3C-SiC in F-43m
functional: LDA
volume: 10 Å3/atom
expt.: volume 10.35 Å³/atom (diffraction)

Ba2RuTaO6 in P4/mmm
functional: PBEsol
volume: 13 Å3/atom

Si4C2SnGe in Pm
functional: GFN1-xTB (tight binding)
volume: 17 Å3/atom

In2PAs in R3m
functional: PBE
volume: 28 Å3/atom

Al4SnSiO10 in Amm2
functional: rigid-ion Morse (force field)
remark: doubtful: it relaxed to a cell whose proportions differ from the given one's by over 8%
volume: 10 Å3/atom

rutile VO2 in P42/mnm
functional: PBEsol
volume: 10 Å3/atom
expt.: volume 9.77 Å³/atom (diffraction)

Y2Ni2BiSb in R3m
functional: PBEsol
volume: 21 Å3/atom

ZrSn3Se8 in P-3m1
functional: r2SCAN+D3(BJ)
volume: 26 Å3/atom

In3PAsSb in Imm2
functional: MACE-MPA-0 (machine-learned potential)
volume: 31 Å3/atom

TaNbN2 in P-6m2
functional: PBE
volume: 11 Å3/atom

Co3NiSi4 in R3
functional: r²SCAN
volume: 11 Å3/atom

LiVF3 in R3c
functional: PBEsol
volume: 11 Å3/atom

TiW2 in P-3m1
functional: MACE-MPA-0 (machine-learned potential)
volume: 16 Å3/atom

CSi3 in P3m1
functional: PBE
volume: 15 Å3/atom

tetradymite-type Bi2Se2Te
functional: LDA
volume: 29 Å3/atom
expt.: volume 29.43 Å³/atom (diffraction)

Be3HgS2Se2 in R3m
functional: PBEsol
volume: 18 Å3/atom

Mg2Cd2HgTe3Se2 in C2
functional: r²SCAN
volume: 32 Å3/atom

Ta2WMo2 in Fmmm
functional: PBEsol
volume: 16 Å3/atom

PdAg3 in P-6m2
functional: PBEsol
volume: 16 Å3/atom

Au2MgZnPt8 in Cm
functional: PET-OMAD-S (machine-learned potential)
volume: 15 Å3/atom

AlGa3As4 in Cm
functional: PBE
volume: 24 Å3/atom

CdHfO3 in Cm
functional: MACE-MPA-0 (machine-learned potential)
volume: 13 Å3/atom

Ga2AlAs3 in P3m1
functional: PBEsol
volume: 23 Å3/atom

Si3GeO8 in C2
functional: PBE
volume: 15 Å3/atom

rock-salt ZrN in Fm-3m
functional: PBEsol
volume: 12 Å3/atom
expt.: volume 11.99 Å³/atom (diffraction)

W3Pd2GeSi3 in Fmm2
functional: PBE
volume: 15 Å3/atom

W2Mo2Te3SSe4 in Pm
functional: r2SCAN+D3(BJ)
volume: 22 Å3/atom

Mg6Sb3As in Cm
functional: PBE
volume: 25 Å3/atom

ScInAlN3 in P3m1
functional: SevenNet-0+D3(BJ) (machine-learned potential)
volume: 11 Å3/atom

TaNb7C2N2 in Pm
functional: PBEsol
volume: 14 Å3/atom

TaWMoAs2P in Cm
functional: LDA
volume: 16 Å3/atom

Tl3AsSe3 in R3m
functional: PET-OMAD-S (machine-learned potential)
volume: 28 Å3/atom
expt.: volume 28.50 Å³/atom (diffraction)